Calculated properties

We ran PBE on a sheet of CdNiTiTe4 (+0.5% biaxial strain in its plane) (remark: doubtful) and found that its work function is 4.61 eV.

When Ga4AlAs5 [Cm] is calculated with GFN1-xTB (tight binding) (remark: without LO-TO splitting), the top optical phonon is 325 cm-1.

Experiment gives unstrained CdAu (Pm-3m) a volume of 18.30 Å³/atom (diffraction). We ran PBE on CsCl-type CdAu (+0.8% biaxial strain in the (001) plane) and found that its volume is 19.5 Å³/atom.

We ran PBE on SiGe [Pmna] and found that its longest distance from Ge to its first shell of neighbours is 2.484 Å.

When an ultrathin sheet of Sn₂HfS₆ is calculated with PBE, the mean distance to the nearest neighbour is 2.578 Å, the height between the outermost atoms is 2.957 Å, the lattice constant a is 3.682 Å, the lattice constant b is 19.28 Å and the mean distance from the Hf site to its 6 nearest neighbours is 2.578 Å.

We ran r2SCAN0 on an ultrathin sheet of MnBr₂ and found that its electron affinity is 2.39 eV.

We ran r2SCAN+D3(BJ) on an ultrathin sheet of InS (+4.5% uniaxial strain along a shortest lattice vector, other dimensions held) and found that its calculated band gap is 1.95 eV.

When In₃YN₄ [R3̄m] is calculated with PBEsol, the lowest optical phonon at the zone centre (negative if imaginary) is 83.72 cm⁻¹.